Simulation summary

Compound; Symmetry; experiment; Theory; Remark; Result
Ca₂Rh₅SiB₂; No. 127; -; DFT (r2SCAN); -; density of electronic states at ε_F 0.22 per eV per atom
GdHIBr; No. 186; -; r²SCAN+rVV10 shifted to the HSE06 gap; -; "static index of refraction (electronic only) 2.14; ε_inf 4.59; 589 nm refractive index 2.21; Δn(λ → ∞) 0.045; birefringence value (Δn) at λ = 589 nm 0.055; Abbe value 25"
Rb3LaU2Se6; C2/m; -; r²SCAN+rVV10; -; "electron effective mass for density of states calculations 0.70 m_0; effective density of states in the conduction band at 300 K 1.5e+19 cm⁻³; energy offset of the next same-spin conduction band 0.30 eV; spin splitting between the conduction band edges 0.29 eV; hole eff. mass 2.9 m_0; density-of-states mass m_d* for holes 5.6 m_0"
potassium lanthanum cerium sulfide K₂LaCeS₄; No. 10; -; r²SCAN+rVV10; -; net magnetic moment μ 0.12 μ_B/atom
intermetallic Ti₄Co₂Al₅; No. 10; -; DFT (r2SCAN); -; "elastic shear modulus 83.7 GPa; elastic modulus (E) 205 GPa; Poisson's ratio σ 0.23; density ρ 4.39 g/cm3; K 124 GPa; elastic anisotropy index Aᵁ 0.14"
neptunium hafnium zirconium nitride Np₃HfZr₂N₆; No. 12; -; DFT (r2SCAN); -; "PDOS(E_F) of neptunium 6d orbitals per eV per atom of Np 0.26; PDOS(E_F) of neptunium 5f orbitals per eV per atom of Np 1.04; PDOS(E_F) of hafnium 5d orbitals per eV per atom of Hf 0.25; PDOS(E_F) of zirconium 4d orbitals per eV per atom of Zr 0.28; PDOS(E_F) of nitrogen 2p orbitals per eV per atom of N 0.054"
intermetallic Sc₆Au₅; No. 71; -; DFT (r2SCAN); -; "real part of the dielectric function at 633 nm -4.2; imaginary permittivity ε″ at 633 nm 7.3"
LuWO4; P2/c; -; r²SCAN+U; -; "O 2p PDOS per atom integrated over occupied states 4.9; occupied O 2p band center relative to the valence band maximum -4.78 eV"
intermetallic Pd₂PtAu; No. 166; -; DFT (r2SCAN); -; "worst-axis resistivity scaling figure of merit ρ_0 × λ 11.1 ×10⁻¹⁶ Ω m²; spin polarization of the current 9 %"
sodium cadmium indium chloride Na₃CdIn₃Cl₈; No. 166; -; r²SCAN+rVV10; -; "energy above the convex hull 50 meV atom⁻¹; cohesive energy 3.05 eV/atom; density ρ 3.29 g/cm3"
Mn3PaO6; P1; -; r²SCAN+U; -; "average Bader charge of Mn 1.63 e; average Bader charge of Pa 2.91 e; average Bader charge of O -1.30 e"
LaRhC2; Cc; -; DFT (r2SCAN); -; "average Bader charge of La 1.75 e; average Bader charge of Rh -0.18 e; average Bader charge of C -0.78 e"
Cs2OsBr2F4; Fmmm; -; r²SCAN+rVV10; -; "energy above the convex hull 27 meV atom⁻¹; cohesive energy 3.92 eV/atom; density ρ 5.38 g/cm3; formation energy E_f calculated with spin–orbit coupling (SOC) -2.080 eV/atom"
C₆H₁₀N₈O₈Zn₃; No. 14; volume 10.25 Å³/atom (120 K, diffraction); r²SCAN+rVV10; -; mean atomic volume 10.0 Å³ per atom
NiMnO2F2; P2/c; -; r²SCAN+U; -; VB1–VB2 splitting in the spin channel of the VBM 0.00 eV
yttrium platinum antimonide YPt₉Sb₂; No. 123; -; DFT (r2SCAN); metallic, and in good metals electrons carry most of the heat; "bulk/shear modulus ratio 4.40; longitudinal sound velocity v_L 3.90 km s⁻¹; speed of sound (transverse waves) 1.63 km s⁻¹; mean sound speed 1.84 km s⁻¹; Debye temperature 214 K; κ_min 0.61 W/mK"
TiTaO4; P21/c; -; hybrid DFT (HSE06); -; computed energy band gap 1.76 eV
MgHfF6; R-3; -; DFT (r2SCAN); -; C15 -0.6 GPa
tantalum ruthenium nitride Ta₃RuN; No. 63; -; DFT (r2SCAN); -; "real part of the dielectric function at 633 nm 3.4; imaginary permittivity ε″ at 633 nm 26"
hexagonal MoSi₂; -; -; hybrid DFT (HSE06); -; "computed smallest direct band-gap energy E_g,dir 1.11 eV; computed SOC-corrected band gap 0.53 eV"
NaAuUTe3; Cmcm; -; hybrid DFT (HSE06); -; computed smallest direct band-gap energy E_g,dir 1.30 eV
Hf3Pt2Al4; C2/m; -; DFT (r2SCAN); -; "reflectivity at 450 nm 47 %; reflectivity at 550 nm 50 %; reflectivity at 633 nm 51 %; reflectivity at 650 nm 51 %"
CrPuO3; Pnma; -; r²SCAN+U; -; computed energy band gap 0.36 eV
Ba2MgGa; Cmcm; -; DFT (r2SCAN); -; "C44 20.9 GPa; C55 7.4 GPa; C66 11.0 GPa"
K4BaV6O18; R3c; -; DFT (r2SCAN); -; computed energy band gap 3.43 eV
lanthanum gallium silicide La₄GaSi₃; No. 25; -; DFT (r2SCAN); -; mean atomic volume 26.5 Å³ per atom
sodium cadmium silicide Na₆CdSi₂; No. 12; -; DFT (r2SCAN); -; E_form -0.03 eV/atom
intermetallic La₆CoRhIn₂; No. 2; -; DFT (r2SCAN); -; "Rh 4d PDOS per atom integrated over occupied states 8.2; normalized first moment of the occupied Rh 4d projected density of states about E_F -3.39 eV; In 5s PDOS per atom integrated over occupied states 1.3; normalized first moment of the occupied In 5s projected density of states about E_F -4.93 eV; In 5p PDOS per atom integrated over occupied states 2.4; normalized first moment of the occupied In 5p projected density of states about E_F -0.88 eV"
intermetallic YGa; No. 63; -; DFT (r2SCAN); -; local magnetic moment on Y 0.10 Bohr magnetons
Ta2FeNi; Amm2; -; DFT (r2SCAN); -; "total DOS at the Fermi energy calculated with SOC 0.32 per eV per atom; cohesive energy per atom with spin-orbit coupling (SOC) 6.13 eV/atom"
lead americium fluoride Pb₆AmF₁₅; No. 160; -; DFT (r2SCAN); -; "average Bader charge of Pb 1.62 e; average Bader charge of Am 2.36 e; average Bader charge of F -0.81 e"
ZrNb3O6; R-3; -; DFT (r2SCAN); -; CBM effective mass 4.30 m_0